Simulation summary

lanthanum disilicate (P4_32_12) by r2SCAN -> cell volume per atom 13.9 A^3/atom; vs observed: La2Si2O7 (P-1): volume = 13.17 Å³/atom (diffraction)